DFT results

crystal; space group; case; method; remark; ionization potential (IP) [eV]; measured
(1 0 1) ZnGa₂S₄ surface; I4̄2m, tetragonal; slab thickness = 9.3 Å; HSE06+D4; -; 7.0; -
(1 0 0) rutile HfO₂ surface; -; slab thickness = 12.1 Å; DFT-PBE; -; 7.7; -
(1 0 0) MgTe₃ surface; P4̄2₁m, tetragonal; slab thickness = 3.9 Å; RPBE; -; 4.7; -
CdI₂; R3̄m, rhombohedral; 2D sheet, 3-layer-thick film; r2SCAN+rVV10; -; 6.6; -
(0 1 0) M'-YTaO₄ surface; P2/c, monoclinic; slab thickness = 16.6 Å; HSE06@PBE; -; 8.8; -
(101̄0) ZnO surface; -; slab thickness = 5.7 Å; DFT-PBE; -; 5.8; ionisation energy 7.82 eV ((10-10) face)
(1 1 0) GaP surface; -; slab thickness = 11.7 Å; DFT-r2SCAN; -; 5.6; ionisation energy 5.98 eV (single crystal, (110) face, 1x1 surface)
(112̄0) RbLaF₄ surface; R3̄m, rhombohedral; slab thickness = 6.2 Å; DFT (LDA); -; 7.1; -
W2SeTe3; -; sheet; DFT-r2SCAN; doubtful; 4.6; -
Y2ScInN4; I-4m2; (100) surface, 12.0 Å film; DFT-r2SCAN; -; 3.7; -
(112̄0) Al₂O₃ surface; R3̄, rhombohedral; slab thickness = 7.2 Å; DFT-PBEsol; -; 7.3; -
MoSSe; -; 2D sheet; DFT-r2SCAN; doubtful; 5.5; -
3R-MoS₂; -; 2D sheet, 2-layer-thick film; rev-vdW-DF2; doubtful; 5.6; MoS2 (2H monolayer, P63/mmc): ionisation energy 6.02 eV (monolayer, UPS)
(0 0 1) GeSiN₂O surface; P2₁, monoclinic; slab thickness = 19.3 Å; revPBE; -; 6.2; -
Ge3Si; C2/m; (100) surface, 6.5 Å film, hydrogen-capped; HSE06@PBE; -; 5.0; -
(112̄0) In₂NP surface; P3m1, trigonal; slab thickness = 5.8 Å; HSE03; -; 5.6; -
(1 0 0) ordered Ge₀.₅Si₀.₅O₂ surface; P4̄2₁m, tetragonal; slab thickness = 6.5 Å; DFT (LDA); -; 8.9; -
(1 1 0) AlSb surface; -; slab thickness = 17.4 Å; r2SCAN+rVV10; -; 5.1; ionisation energy 5.22 eV ((110) face)
InTe; I4/mcm; (101) surface, 8.1 Å film; DFT-PBE; -; 4.2; -
In3GaN4; R3m; (11-20) surface, 8.6 Å film; r2SCAN+D4; -; 5.3; -
SiGe; P3m1; (11-20) surface, 7.9 Å film, hydrogen-capped; DFT-PBEsol; -; 4.6; -
Ge₃H; -; 2D sheet, chlorine replacing the outermost hydrogen; DFT-r2SCAN; -; 6.1; -
(112̄0) B₂NP surface; R3m, rhombohedral; slab thickness = 7.2 Å; DFT (LDA); -; 5.3; -
(0 0 1) NaLuO₂ surface; I4₁/amd, tetragonal; slab thickness = 7.5 Å; PBE0@PBE; -; 6.2; -
(1 0 0) monoclinic NaNiO₂ surface; -; slab thickness = 10.0 Å; DFT-r2SCAN; -; 5.8; -
ordered WSe₁.₅S₀.₅; Cm, monoclinic; 2D sheet, number of layers: 1; rev-vdW-DF2; -; 5.4; -
Sn₂NBr; Pmn2₁, orthorhombic; 2D sheet, 2-layer-thick film; revPBE+D3(BJ); -; 5.4; -
(1 0 0) In₅Sb₄Bi surface; Imm2, orthorhombic; slab thickness = 7.0 Å; DFT-PBEsol; -; 4.5; -
In4GaAs2Sb3; Cm; (010) surface, 6.7 Å film; DFT-HSE06; -; 5.1; -
orthorhombic tridymite (SiO₂); C222₁, orthorhombic; (1 1 0) surface, slab thickness = 4.4 Å; HSE06@PBE; -; 9.7; SiO2 (amorphous): ionisation energy 9.4 eV
(0 0 1) YN surface; Fm3̄m, cubic; slab thickness = 9.6 Å; DFT (LDA); -; 3.4; -
(101̄0) wurtzite ZnSe surface; -; slab thickness = 10.5 Å; HSE06@PBE; -; 6.3; ZnSe (phase not stated): ionisation energy 6.82 eV (photothreshold)